C8H10BrN3O2 (Cc): calculated and measured properties

### Volume
| source | value | notes |
|---|---|---|
| measured | 9.86 Å³/atom | 100 K, diffraction |
| r2SCAN+rVV10 | 9.56 Å³/atom | calculated |